compound; space group; case; theory; remark; result; lab value
IrRh₆Zn; P4/mmm; -; PET-OMAD-S (machine-learned potential); -; bulk modulus K 255 GPa; -
ScTaPt₄Ga₂; P-6m2; under an applied pressure of 9 GPa; optB88-vdW; -; mean density of states in a window of roughly ±0.2 eV centred on E_F 0.442 states/eV per atom; -
CaC₂ (calcium carbide); I4/mmm; under an applied pressure of 2 GPa; PET-OMAD-S (machine-learned potential); -; cell volume per atom 14.9 Å3/atom; CaC2 (P-1) at ambient pressure: volume = 16.32 Å³/atom (diffraction)
Mn3NbZn8; P3m1; -; LDA; -; calculated band gap 0.00 eV; -
CdHgSeTe; R3m; -; Stillinger-Weber (force field); -; cell volume per atom 30.9 Å3/atom; -
Sn₄SSe₂Te; P4mm; -; LDA; -; heat of formation -0.43 eV atom⁻¹; -
La3SnN2; I4/mmm; -; SCAN; doubtful: it includes the strain energy of another functional's geometry; heat of formation -1.32 eV atom⁻¹; -
LuMn₆Se₈; Fm-3m; -; PET-OMat-S (machine-learned potential); not the ground state; heat of formation -0.41 eV atom⁻¹; -
Zr₂TiS₄Se₂; Cm; -; GLLB-SC; -; calculated direct band gap 1.122 eV; -
Ta6O; C2/m; -; HSE06; -; mean density of states in a window of roughly ±0.4 eV centred on E_F 0.411 states/eV per atom; -
C₄H₅N₃Se; P-1; -; r²SCAN+D3(BJ); doubtful; length of lattice vector c 6.967 Å; -
Mn₄Pd₄Pt₅; I4/m; -; vdW-DF; -; magnetic moment per atom 1.35 μB/atom; -
S; P21/c; +1% biaxial strain in the (010) plane; GW (G₀W₀@PBEsol); -; calculated band gap 3.51 eV; unstrained S (orthorhombic, Fddd): band gap = 2.6 eV
GaB₅P₆; P3m1; (10-10) biaxial strain, ε = +1.5%; GFN1-xTB (tight binding); -; cell volume per atom 13.9 Å3/atom; -
TiReS4; P-3m1; at 4 GPa; rev-vdW-DF2; -; cell volume per atom 17.0 Å3/atom; -
MnBeSe2; P-4m2; spins parallel; PBEsol+SOC; -; "highest spin moment of any atom 4.242 Bohr magnetons; maximum on-site orbital magnetic moment (absolute value) 0.013 Bohr magnetons"; -
Co2Cu5Ni5; C2/m; -; PBEsol; -; "mean density of states in a window of roughly ±0.4 eV centred on E_F 1.091 states/eV per atom; spin polarization P close to the Fermi level -53.15 %; highest spin moment of any atom 1.728 Bohr magnetons"; -
Al₂B₅N₄As₃; Imm2; -; rev-vdW-DF2; -; cell volume per atom 11.9 Å3/atom; -
Sc₃Hf₃MnTeSe; P-6; magnetic ordering: ferromagnetic; HSE06; -; magnetic moment per atom 0.29 μB/atom; -
MgPb₃S₃Se; R3m; (0001) biaxial strain, ε_∥ = +4.5%, ε_⊥ = 0; PBEsol; -; "absorption edge at α = 10 μm⁻¹ 1.881 eV; reflectance R at λ = 589 nm 47.27 %; n(589 nm) 5.243; 589 nm extinction coefficient 0.895; n(193 nm) 1.250; 193 nm extinction coefficient 1.455"; -
CuCrO₄ (copper(II) chromate); Cmcm; [100] axis strained by +1.6%, remaining dimensions unchanged; PBEsol; -; "spin polarization P close to the Fermi level -49.08 %; highest spin moment of any atom 0.572 Bohr magnetons; E_strained − E_unstrained 1.371 meV per atom; uniaxial normal stress (compression negative) 3.089 GPa"; -
Pt₇LiCu₄; Pmm2; -; r2SCAN; doubtful: it includes the strain energy of another functional's geometry; heat of formation -0.21 eV atom⁻¹; -
C₂H₆IP; Pbca; -; optB88-vdW; doubtful; electron effective mass 2.39 m₀; -
WGeO4; P4/mmm; at 6 GPa; r2SCAN; -; calculated band gap 0.00 eV; -